fluorite-type PtGa₂ (space group Fm3̄m); DFT (r2SCAN); volume per atom 17.4 Å^3/atom; vs expt.: volume 17.21 Å³/atom (diffraction)